When CdZnS₂ (P3m1, trigonal) (+3% biaxial strain in the (0001) plane, other dimensions held) is calculated with PBE+U, the computed Eg^dir is 1.420 eV.
We ran PW91 on Ti2Mo2CN (Cmmm) and found that its electronic density of states near the Fermi level (within about 0.2 eV) is 0.717 states/eV per atom.
We ran PBE+D3(BJ) on TiSeTe (P6₃mc, hexagonal) (on the lattice of MoSeTe) and found that its electronic density of states near the Fermi level (within about 0.2 eV) is 0.858 states/eV per atom.
When Ni2AgInBi (P3m1) is calculated with SevenNet-0 (machine-learned potential), the cell volume per atom is 18.8 Å3/atom.
When Si4Ge3Sn (R3m) is calculated with PBE, the ΔEf is 0.08 eV per atom.
We ran PET-OMAD-S (machine-learned potential) on CdZn₅SeTe₅ (P3m1, trigonal) (+2.4% biaxial strain in the (11-20) plane) and found that its cell volume per atom is 28.9 Å3/atom.
We ran r2SCAN+D3(BJ)-ATM on Th₂Al (I4/mcm, tetragonal) and found that its electronic density of states near the Fermi level (within about 0.2 eV) is 0.861 states/eV per atom.
We ran LDA on W₃Ni₂ (P4/mmm, tetragonal) and found that its electronic density of states near the Fermi level (within about 0.2 eV) is 0.844 states/eV per atom.
When Mo6GaSb (Pm-3) is calculated with PBE, the cell volume per atom is 16.0 Å3/atom.
We ran PBE on Ti3C2Si (P63/mmc) (+0.75% biaxial strain in the (11-20) plane) and found that its cell volume per atom is 12.2 Å3/atom. In the lab, unstrained Ti3C2Si (P63/mmc) shows a volume of 11.89 Å³/atom (diffraction).
We ran PBE on Cs₂Se (dicesium selenide) (P6₃/mmc, hexagonal) (at 0.5 GPa) and found that its a-axis lattice constant is 6.019 Å, its unit cell dimension c is 8.023 Å, its density is 4.548 g/cm³ and its mean distance to the closest neighbouring atom is 3.654 Å. In the lab, Cs2Se (phase not stated) at ambient pressure shows a density of 4.39 g/cm³ (pycnometric).
When MgZnW2O8 (P2) (+1% biaxial strain in the (001) plane) is calculated with PBE, the electron effective mass is 1.59 m0.
When AuInS2 (P3m1) is calculated with PET-MAD-S 1.6 (machine-learned potential), the cell volume per atom is 24.5 Å3/atom.
We ran SevenNet-l3i5 (machine-learned potential) on Cd₄CF₄ (I4/mmm, tetragonal) and found that its C44 is 15.04 GPa, its VRH Poisson's ratio is 0.383, its speed of sound (longitudinal, polycrystalline) is 3.963 km s⁻¹, its isotropic aggregate VS is 1.726 km s⁻¹ and its θD from the mean sound velocity is 239.2 K.
When AuIn₄ (C2/m, monoclinic) (+2% biaxial strain in the (100) plane) is calculated with PBEsol, the longest Au–neighbour distance in the first coordination sphere is 2.822 Å and the strain perpendicular to the (100) plane is -2.520 %.
We ran r2SCAN on HfZr3V2N6 (P-3m1) (remark: doubtful: it includes the strain energy of another functional's geometry) and found that its ΔEf is -1.37 eV per atom.
We ran PBE+D3(BJ) on InGa₃Te₄ (P3m1, trigonal) (remark: doubtful: the gap is so narrow that the bands may be inverted) and found that its harmonic average of the effective mass of holes over crystal directions is 0.083 m0.
We ran PBEsol on LiRhCuBi (F4̄3m, cubic) (on the lattice of LiRhPdBi) and found that its electronic density of states near the Fermi level (within about 0.2 eV) is 0.617 states/eV per atom and its average vF is 5.006 10⁵ m/s.
We ran HSEsol on MoSn₃S₈ (R3̄m, rhombohedral) and found that its computed band gap is 0.00 eV.
When TaAs2 (C2/m) (+0.8% biaxial strain in the (010) plane) is calculated with PET-OMAD-S+D3(BJ) (machine-learned potential) (remark: without LO-TO splitting), the highest-frequency Γ mode without LO–TO splitting is 276 cm-1. In experiments on TaAs2 (C2/m), the highest zone-centre phonon is 286 cm⁻¹ (by Raman scattering, on a single crystal).
When LiGaO₂ (lithium metagallate) (I4₁/amd, tetragonal) is calculated with HSE06@PBE, the computed band gap is 4.71 eV. Experimentally, LiGaO2 (Pna21) has a band gap of 5.2 eV.
When InBNSb (P3m1) (-1.2% biaxial strain in the (0001) plane) is calculated with r2SCAN, the electronic density of states near the Fermi level (within about 0.2 eV) is 0.115 states/eV per atom, the energy difference ΔE with respect to the unstrained lattice is 3.996 meV per atom and the direction-averaged in-plane stress σip (positive for tension) is -2.979 GPa.
We ran HSE06@PBE on a sheet of AsP (-1.5% biaxial strain in its plane) and found that its computed band gap is 0.88 eV.
We ran r2SCAN+D3(BJ) on PtSeTe (P3m1, trigonal) (-1% uniaxial strain along [1-100]) and found that its cell volume per atom is 22.4 Å3/atom.
We ran r2SCAN+SOC on In₄Sn₃Pb (I4̄2m, tetragonal) and found that its electronic density of states near the Fermi level (within about 0.2 eV) is 0.479 states/eV per atom.
When Ti3PtSi4 (Pm) is calculated with PBE, the shortest Pt–X distance (X in the first shell) is 2.455 Å and the longest Pt–neighbour distance in the first coordination sphere is 2.845 Å.
When Mg₂Al₅ (I4/mmm, tetragonal) is calculated with PBEsol, the cell volume per atom is 17.7 Å3/atom.
We ran MACE-MPA-0 (machine-learned potential) on 3C-carborundum (F4̄3m, cubic) (remark: doubtful: it includes the strain energy of another functional's geometry) and found that its relative total energy (P3m1 phase taken as zero) is -787.3 meV per atom.
We ran PBE on Ti₂MnOs (Fm3̄m, cubic) (at 1.5 GPa) and found that its a-axis lattice constant is 6.077 Å, its density is 10.09 g/cm³, its mean distance to the closest neighbouring atom is 2.631 Å, its shortest Mn–X distance (X in the first shell) is 2.631 Å, its longest Mn–neighbour distance in the first coordination sphere is 2.631 Å and its volume change is -0.714 %.
When FePdNi6 (P4/mmm) (+4.5% biaxial strain in the (001) plane, other dimensions held) is calculated with PBEsol, the electronic density of states near the Fermi level (within about 0.2 eV) is 1.250 states/eV per atom, the spin polarisation in the vicinity of the Fermi level is -71.46 %, the maximum atom-resolved spin moment is 2.888 μB, the energy difference ΔE with respect to the unstrained lattice is 57.15 meV per atom and the direction-averaged in-plane stress σip (positive for tension) is 16.70 GPa.
When ThZr₂O₆ (P3̄1m, trigonal) is calculated with r2SCAN, the ΔEf is -3.77 eV per atom.
We ran r2SCAN on KLaNb₂O₆ (P4/mmm, tetragonal) (+5.4% shear strain between [001] and [100]) and found that its mean distance to the closest neighbouring atom is 2.164 Å, its shortest Nb–X distance (X in the first shell) is 1.987 Å and its longest Nb–neighbour distance in the first coordination sphere is 2.037 Å.